Simulation summary

formula & space group & system & theory & theoretical smallest direct gap [eV] & measured \\
\hline
cubic HfPbO3 & - & at 4 GPa & GGA-PBE & 2.488 & HfPbO3 (perovskite, Pbam) at ambient pressure: band gap 3.4 eV (optical measurement) \\
2H-WSe2 & P63/mmc & - & r²SCAN+D3(BJ)-ATM & 1.604 & smallest direct gap 1.69 eV (as the energy of the A exciton, extrapolated to 0 K, by reflectance contrast spectroscopy, on a flake 20 nm thick) \\
Mg4SnSiO8 & F-43m & - & PBE0+D3(BJ)-ATM & 5.785 & - \\
rutile MgF2 & P42/mnm & -0.5% biaxial strain in the (001) plane & HSE06@PBE & 9.381 & unstrained MgF2 (P42/mnm): optical gap 11.8 eV (single crystal, approximate one-photon absorption edge) \\
trigonal SnSi4C5 & P3m1 & - & PW91 & 2.584 & - \\
orthorhombic GeTiO3 & Amm2 & - & LDA & 2.350 & - \\
trigonal ZrHf3S3Se5 & P3m1 & +3.6% biaxial strain in the (0001) plane & HSE06@PBE & 2.087 & - \\
cubic C & Fd-3m & +2% biaxial strain in the (001) plane, other dimensions held & HSE06@PBE & 6.454 & unstrained C (diamond, Fd-3m): smallest direct gap 7.3 eV \\
trigonal GaBNP & P3m1 & at 5 GPa & HSE & 1.486 & - \\
cuprite (Cu2O) & - & -0.75% biaxial strain in the (001) plane & GW (G₀W₀@PBE) & 1.124 & unstrained Cu2O (Pn-3m): band gap 2.16 eV \\
rhombohedral YTlS2 & R-3m & on the lattice of TlBiS2 & r²SCANh & 3.238 & - \\
cubic ZrPbO3 & - & started as Pm-3m & HSE06@PBE & 3.479 & - \\
orthorhombic HfAl2BaO6 & Imm2 & on the lattice of SrAl2HfO6 & GGA-PBE & 3.863 & - \\
rhombohedral Bi2O2Se & R-3m & - & optB88-vdW & 1.377 & - \\
YCl3 & - & free-standing 2D crystal & r²SCAN & 5.602 & - \\
Ga2In2SSe3 & - & free-standing 2D crystal & LDA & 1.778 & - \\